Crystal & Symmetry & Case & measured & Functional & Remark & Volume [Å³/atom] \\
\hline
CuIn2Se3Br & P1 & +1% uniaxial strain along [100] & - & MACE-MPA-0 (machine-learned potential) & - & 29.2 \\
MnNa3K3O4 & P63mc, hexagonal & - & - & PBE+U & - & 16.8 \\
Ag & Fm-3m, cubic & +2% uniaxial strain along [001] & unstrained Ag (Fm-3m): volume 16.87 Å³/atom (diffraction) & EAM (force field) & - & 17.2 \\
Pb2HfTiO6 & Amm2 & - & - & SevenNet-l3i5 (machine-learned potential) & - & 13.9 \\
Ni9Fe2Mn & Cmmm, orthorhombic & at 3 GPa & - & MEAM (force field) & - & 11.1 \\
LiSbS2 & C2/c, monoclinic & +0.5% biaxial strain in the (100) plane & - & MACE-MPA-0 (machine-learned potential) & - & 21.6 \\
BiAuAsBr & R3m, rhombohedral & +0.8% uniaxial strain along [1-100] & - & PBE+D3(BJ) & - & 27.0 \\
Pt2MoSi3 & Pmc21, orthorhombic & +1% uniaxial strain along [100] & unstrained Pt2MoSi3 (Pmc21): volume 14.57 Å³/atom (293 K, diffraction) & PET-OMat-S (machine-learned potential) & - & 15.0 \\
Ni5Ca & P6/mmm, hexagonal & - & - & LDA & doubtful & 12.6 \\
Ga4Tl4SSe7 & Pm, monoclinic & +1% biaxial strain in the (001) plane & - & PET-OMat-S+D3(BJ) (machine-learned potential) & - & 27.4 \\
Ga2InP3 & P63mc, hexagonal & - & - & r2SCAN+D4 & - & 21.8 \\
Ta3WC4 & P-1 & C2/m order with 42% unlike pairs & - & LDA & - & 10.7 \\
orthorhombic Ag2SO4 & Fddd, orthorhombic & - & volume 13.40 Å³/atom (diffraction) & PBEsol & - & 13.5 \\
Nb2TiHfN4 & P2/m, monoclinic & - & - & LAK & - & 10.9 \\
MoSi2-type Al2Fe & - & - & - & PBE & - & 12.8 \\
W2Ta3C5 & Immm, orthorhombic & +0.5% biaxial strain in the (001) plane & - & PBE & - & 11.0 \\
CSi3 & P3m1, trigonal & +0.5% biaxial strain in the (0001) plane & - & GFN1-xTB (tight binding) & - & 16.4 \\
W3MoS8 & Imm2, orthorhombic & +2.4% uniaxial strain along [001] & - & PBE+D3(BJ) & - & 17.7 \\
InGa3Se2S2 & P3m1 & -1.5% uniaxial strain along [1-100] & - & MACE-MPA-0+D3(BJ) (machine-learned potential) & - & 24.5 \\
B1 TaC & - & - & volume 11.04 Å³/atom (diffraction) & PBEsol & - & 11.0 \\
TiLa2CaO6 & P21/c, monoclinic & -1.5% uniaxial strain along [010] & - & LDA & - & 13.0 \\
TiSi2O6 & C222, orthorhombic & - & - & PBEsol & - & 15.7 \\
In3Ga3S2Se4 & Cm & -3% uniaxial strain along [100] & - & SevenNet-0+D3(BJ) (machine-learned potential) & - & 25.8 \\
Al3NPAs & P3m1, trigonal & -2.4% biaxial strain in the (0001) plane & - & PBEsol & - & 17.0 \\
Si3GeSn2 & I-4m2, tetragonal & at 3 GPa & - & PBE+D3(BJ) & - & 24.2 \\
wurtzite GaN & P63mc, hexagonal & -0.75% biaxial strain in the (0001) plane & unstrained GaN (P63mc): volume 11.52 Å³/atom (diffraction) & PBE & - & 11.6 \\
WVZrC2 & R3m, rhombohedral & - & - & PET-OMat-S (machine-learned potential) & - & 12.3 \\
InScN2 & R3m & - & - & PBEsol & - & 14.8 \\
Al3YO6 & C2/m, monoclinic & - & - & MACE-MPA-0 (machine-learned potential) & - & 11.7 \\
In2Ga2AlP5 & Cm & - & - & SevenNet-l3i5 (machine-learned potential) & - & 22.9 \\
Si6GeC5 & P31m, trigonal & -2% biaxial strain in the (0001) plane & - & PET-OMat-S (machine-learned potential) & - & 11.5 \\
Ga2NAs & P3m1, trigonal & - & - & PBEsol & - & 16.6 \\